{"compound": "ordered Rb0.25K1.75O", "space_group": "Imm2", "method": "MACE-MPA-0 (machine-learned potential)", "energy of formation [eV/atom]": -1.1}
{"compound": "SrCaCu2Al6", "space_group": "Amm2", "method": "PET-OMat-S (machine-learned potential)", "remark": "without LO-TO splitting", "top optical phonon [cm-1]": 317}
{"compound": "ordered Sc0.25Al0.75N", "space_group": "R3m", "method": "HSE", "calculated smallest direct gap [eV]": 4.497}
{"compound": "Na2H4ScO4Cl", "space_group": "P4/nmm", "method": "GW (G0W0 from r2SCAN)", "calculated band gap [eV]": 7.2}
{"compound": "ordered Rb0.5Li1.5S", "space_group": "C2/m", "method": "r²SCAN", "volume [Å³/atom]": 21}
{"compound": "Na2CaSiSe4", "space_group": "I-42m", "method": "GGA-PBEsol", "energy of formation [eV/atom]": -1.1}
{"compound": "Ti6O", "space_group": "P-31m", "system": "-3.6% biaxial strain in the (11-20) plane", "method": "GGA-PBEsol", "volume [Å³/atom]": 14, "experiment": "unstrained Ti6O (P-31m): volume = 15.43 Å³/atom (diffraction)"}
{"compound": "Sc5Pt4Li", "space_group": "P4/mmm", "system": "-1.6% biaxial strain in the (001) plane", "method": "PET-OMAD-S (machine-learned potential)", "volume [Å³/atom]": 18}
{"compound": "Rb3CrTe4", "space_group": "I-43m", "system": "-1% biaxial strain in the (001) plane", "method": "WC", "density of states within about 0.2 eV of the Fermi level [states/eV per atom]": 0.566, "spin polarisation near the Fermi level [%]": 98.38, "largest spin moment on one atom [μB]": 1.887}
{"compound": "FePt3Cd2", "space_group": "P4/mmm", "method": "SOGGA", "energy of formation [eV/atom]": -0.3}
{"compound": "Cd5S3Te2", "space_group": "Imm2", "system": "-0.75% biaxial strain in the (010) plane", "method": "HSE", "lattice constant a [Å]": 4.316, "lattice constant b [Å]": 22.04, "lattice constant c [Å]": 6.062, "density [g/cm³]": 5.262, "mean distance to the nearest neighbour [Å]": 2.601, "shortest distance from Cd to its first shell of neighbours [Å]": 2.539}
{"compound": "ordered KTe0.75Se0.25", "space_group": "Pm", "method": "GGA-PBEsol", "lowest optical phonon at the zone centre (negative if imaginary) [cm⁻¹]": 21.79, "onset of strong absorption (10 per μm) [eV]": 1.538, "reflectance at 589 nm [%]": 33.72, "refractive index at 589 nm": 2.628, "extinction coefficient at 589 nm": 1.642, "refractive index at 193 nm": 1.457}
{"compound": "NaAgIn2Se4", "space_group": "Ama2", "method": "r²SCAN", "remark": "doubtful: it includes the strain energy of another functional's geometry", "energy of formation [eV/atom]": -0.7}
{"compound": "Hf2MgSi2", "space_group": "Immm", "method": "PET-OMat-S (machine-learned potential)", "shear modulus (Hill average) [GPa]": 82.78, "Young's modulus (Hill average) [GPa]": 203.1, "Poisson's ratio (Hill average)": 0.227, "longitudinal speed of sound in a polycrystal [km/s]": 5.329, "transverse speed of sound in a polycrystal [km/s]": 3.168, "elastic Debye temperature [K]": 401.4}
{"compound": "Na2SrCaMg2Si2N6", "space_group": "C2", "method": "HSE", "density [g/cm³]": 3.413, "mean distance to the nearest neighbour [Å]": 1.987, "lattice constant a [Å]": 5.663, "lattice constant b [Å]": 9.819, "lattice constant c [Å]": 6.443, "β of the conventional cell [°]": 100.0}
{"compound": "SrCa3Ir2Ag2N2", "space_group": "Fmmm", "method": "SevenNet-0 (machine-learned potential)", "volume [Å³/atom]": 21}
{"compound": "Ti3Rh6MnFe2", "space_group": "C2/m", "method": "PET-OMat-S (machine-learned potential)", "remark": "not the ground state", "energy of formation [eV/atom]": -0.5}
{"compound": "CSe2", "space_group": "Pa-3", "system": "at 3 GPa", "method": "vdW-DF2", "remark": "without LO-TO splitting", "top optical phonon [cm-1]": 1217}
{"compound": "RhB", "space_group": "P6_3/mmc", "method": "WC", "density of states within about 0.2 eV of the Fermi level [states/eV per atom]": 0.131}
{"compound": "CoPdCu", "space_group": "Imm2", "method": "EAM (force field)", "shear modulus (Hill average) [GPa]": 46.38, "Young's modulus (Hill average) [GPa]": 126.0, "Poisson's ratio (Hill average)": 0.358, "longitudinal speed of sound in a polycrystal [km/s]": 4.595, "transverse speed of sound in a polycrystal [km/s]": 2.160, "elastic Debye temperature [K]": 309.9}
{"compound": "Au3Cu7", "space_group": "C2/m", "system": "+2.4% uniaxial strain along [100]", "method": "r²SCAN", "density of states within about 0.2 eV of the Fermi level [states/eV per atom]": 0.274, "energy relative to the unstrained cell [meV/atom]": 2.837, "uniaxial stress, positive in tension [GPa]": 2.531}
{"compound": "MnRuPtGa", "space_group": "R3m", "method": "HSE", "remark": "doubtful: it includes the strain energy of another functional's geometry", "energy of formation [eV/atom]": -0.6}
{"compound": "TaNbWMo", "space_group": "P4mm", "method": "GGA-PBEsol", "volume [Å³/atom]": 16}
{"compound": "MnO", "space_group": "Cm", "system": "at 6 GPa", "method": "N12", "largest spin moment on one atom [μB]": 4.010, "experiment": "MnO (Fm-3m) at ambient pressure: ordered moment = 5 μB (for Mn, neutron diffraction)"}